Calculated properties

1. Pt2Sn3 in P63/mmc, Cd substituting for Sn (10-fold site), 16.7% Cd: PBEsol density of states within about 0.4 eV of the Fermi energy 0.315 states/eV per atom
2. Sc2Ru3Co intermetallic in R-3m: r2SCAN lattice parameter a 5.129 Å, c-axis lattice parameter 12.28 Å
3. MgCu2 intermetallic in P6_3/mmc: PBEsol theoretical E_gap 0.00 eV; vs lab value: MgCu2 (Fd-3m): band gap 0 eV (a metal, no gap)
4. barium calcium sulfide (Ba3CaS4) in Cmmm: PBEsol volume 29.6 A^3/atom
5. CoSrGe2O6 (001) in C2/c, 10.5 Å slab: PBEsol+DMFT max. long-lived d moment (PM state) 2.957 Bohr magnetons, largest unscreened (instantaneous) d-shell local moment 2.968 Bohr magnetons
6. Ba3Sr3TiO8 in C2/m: HSEsol (remark: doubtful: it includes the strain energy of another functional's geometry) enthalpy of mixing ΔH_mix from the Fm-3m end members Sr6TiO8 and Ba6TiO8 27.35 meV atom⁻¹
7. Ag2SbF8 (001) in C2/m, 8.8 Å slab: HSE06 (remark: doubtful: it includes the strain energy of another functional's geometry) surface energy γ 0.06 J m-2
8. hafnium platinum phosphide (Hf6PtP2) in P-62m, (10-10) surface plane, 19.0 Å slab: MS-B86bl density of states within about 0.2 eV of the Fermi energy 0.753 states/eV per atom
9. PtZn3 in I4/mmm: PBEsol density of states within about 0.2 eV of the Fermi energy 0.229 states/eV per atom, mean Fermi velocity ⟨vF⟩ 9.766 10⁵ m/s
10. CoAgAl in I4mm, (110) surface, 8.2 Å film: r2SCAN work function 4.69 eV
11. ScAuAg, (110) film, about 7 Å thick, with Cu for the outermost Ag: AM05 work function 3.44 eV
12. Sr4IrAu intermetallic in P4/mmm, (101) surface plane, 8.5 Å slab: LDA density of states within about 0.2 eV of the Fermi energy 0.407 states/eV per atom
13. sodium gallium bromide (NaGaBr4) in Pnma, Te_Br center (site 1 of 3), sublattice concentration 1/16: r2SCAN net μ_spin per cell 1 Bohr magnetons, largest local magnetic moment (spin contribution) 0.459 Bohr magnetons
14. Co2AlSi2 in P-3m1, Li substituting for Al, 11.1% Li: r2SCAN lattice parameter a 3.888 Å, c-axis lattice parameter 4.582 Å, average of the 6 shortest interatomic distances from the doping site 2.368 Å, relative change in mean atomic volume -0.318 %
15. TaPt5 intermetallic in Cmmm, (010) surface plane, 11.8 Å slab: HSE06 work function 4.86 eV
16. GeSb2Se2Te2 in Cm, I_Te center (next to 3 Ge and 3 Sb), sublattice concentration 1/12: HSE06 theoretical energy separation between the highest filled and lowest empty states 0.000 eV